Computed values

orthorhombic Zr2HgAl (Amm2, #38)
functional: BEEF-vdW
enthalpy of formation: -0.18 eV per atom

tetragonal TaNbO5 (P4/nmm, #129)
functional: PBEsol
unit cell dimension a: 7.058 angstrom
unit cell dimension c: 3.954 angstrom
mass per unit volume: 5.966 g/cm³
average nearest-neighbour interatomic distance: 1.844 angstrom

trigonal Co2PtNi3 (P3m1, #156), (0001)-plane biaxial strain: -3.6%
functional: PBEsol
ε_⊥ (normal to the (0001) plane): 2.369 %

tetragonal Ta2Pt (I4/mcm, #140)
functional: SOGGA
remark: without LO-TO splitting
highest optical phonon frequency at Γ: 285 cm⁻¹

hexagonal TiSiC2 (P63mc, #186), +1.5% [11-20] uniaxial strain, lateral dimensions fixed
functional: PBEsol
hole effective mass (harmonic mean over directions): 1.528 m_0

Heusler MnNi2Sb
functional: PBEsol
unit cell dimension a: 5.970 angstrom
mass per unit volume: 9.178 g/cm³
average nearest-neighbour interatomic distance: 2.585 angstrom
minimum first-shell distance around Sb: 2.585 angstrom
distance from Sb to its farthest first-shell neighbor: 2.585 angstrom
measured: a = 6.013 Å (Cu2AlMn type (L21))

orthorhombic CdAlF5 (Immm, #71)
functional: HSE06
calculated energy band gap: 7.11 eV

rhombohedral Fe3Ni (R-3m, #166)
functional: EAM (force field)
bulk elastic modulus: 162 GPa

orthorhombic Mg3MoN4 (Pmn21, #31)
functional: r²SCAN
remark: doubtful
conduction-band effective mass: 2.22 m_0

hexagonal ZrScP4 (P6/mmm, #191)
functional: PBEsol
wavenumber of the lowest-lying optical phonon at the Brillouin zone centre (negative if imaginary): 64.92 cm⁻¹

rhombohedral K5AuAs2 (R-3m, #166)
functional: MACE-MPA-0 (machine-learned potential)
C44: 3.73 GPa
VRH Poisson's ratio: 0.327
polycrystalline longitudinal sound velocity: 2.788 km s⁻¹
transverse acoustic velocity v_T in polycrystalline form: 1.413 km s⁻¹
θ_D from elastic constants: 148.1 K

hexagonal PuRu2 (P63/mmc, #194)
functional: r²SCAN
remark: doubtful
volume per atom: 17.7 Å³/atom
measured: PuRu2 (Fd-3m): volume = 17.38 Å³/atom (diffraction)

trigonal GaAlAsSb (P3m1, #156)
functional: PBEsol
bulk elastic modulus: 58 GPa

orthorhombic Ru3Co (Imm2, #44)
functional: PBEsol
volume per atom: 12.6 Å³/atom

rhombohedral In6GaP7 (R3, #146)
functional: MACE-MPA-0 (machine-learned potential)
enthalpy of formation: -0.25 eV per atom

tetragonal SrMgAuSi2 (I-4m2, #119)
functional: MACE-MPA-0 (machine-learned potential)
C44: 47.80 GPa
VRH Poisson's ratio: 0.239
polycrystalline longitudinal sound velocity: 4.609 km s⁻¹
transverse acoustic velocity v_T in polycrystalline form: 2.698 km s⁻¹
θ_D from elastic constants: 324.1 K

V4Mo3Rh (P4/mmm)
functional: WC
density of electronic states g(E) within roughly 0.2 eV on either side of the Fermi level: 0.902 states/eV per atom

baddeleyite (zirconium oxide), -4.5% [001] uniaxial strain
functional: r²SCAN
distance from O to its farthest first-shell neighbor: 2.219 angstrom
mean strain normal to the load axis: 0.757 %

triclinic Ta3NbO6 (P-1, #2)
functional: r²SCANh
calculated E_g^dir: 1.075 eV

rhombohedral Pb3Mg2Se5 (R-3m, #166), (11-20)-plane biaxial strain: +2%
functional: mBEEF
calculated energy band gap: 0.61 eV

rhombohedral YIrH6 (R-3m, #166)
functional: PET-OMat-S (machine-learned potential)
C44: 23.79 GPa
VRH Poisson's ratio: 0.288
polycrystalline longitudinal sound velocity: 4.177 km s⁻¹
transverse acoustic velocity v_T in polycrystalline form: 2.280 km s⁻¹
θ_D from elastic constants: 371.9 K

Sr4Bi2Se (I4/mmm)
functional: r²SCAN0
calculated E_g^dir: 1.478 eV

monoclinic NaAuTe2 (C2/m, #12), (001)-plane biaxial strain: +1%
functional: WC
density of electronic states g(E) within roughly 0.2 eV on either side of the Fermi level: 0.233 states/eV per atom
average electron speed at the Fermi level: 7.277 10⁵ m/s
E(ε) − E(0): 0.818 meV/atom
average in-plane normal stress (+ tensile, − compressive): 0.400 GPa

orthorhombic Ba2SrCu3In9 (Fmm2, #42)
functional: r²SCAN
volume per atom: 25.9 Å³/atom

tetragonal NiPtAl2 (P4/mmm, #123)
functional: r²SCAN
mass per unit volume: 9.692 g/cm³
average nearest-neighbour interatomic distance: 2.585 angstrom
unit cell dimension a: 4.057 angstrom
unit cell dimension c: 3.203 angstrom
mean distance d_avg of the 12 nearest atoms from the Ni site: 2.679 angstrom

CaPb2Hf3O9 (Cmmm)
functional: r²SCAN
enthalpy of formation: -3.08 eV per atom

Co2NiCu3 (P3m1)
functional: PBEsol
volume per atom: 10.9 Å³/atom

monoclinic Na2MnSnO4 (P2/m, #10), ferromagnetic (001) planes stacked antiferromagnetically
functional: PBEsol
volume per atom: 11.9 Å³/atom

CoPtPdCu (P4mm), spins 120° spiral
functional: PBEsol
density of electronic states g(E) within roughly 0.4 eV on either side of the Fermi level: 1.225 states/eV per atom
highest spin magnetic moment among all atomic sites: 1.749 Bohr magnetons

tetragonal SrAu4Bi4 (I4/m, #87)
functional: HSEsol
calculated energy band gap: 0.00 eV

tetragonal La2Ni4GaAl3 (P-4m2, #115)
functional: mBEEF
enthalpy of formation: -0.58 eV per atom

tetragonal lithium uranate (Li2UO4) (I4/mmm, #139)
functional: HSE06+BSE
remark: doubtful
binding energy of the lowest Q = 0 exciton: 1.799 eV
optical gap (lowest bright exciton): 3.368 eV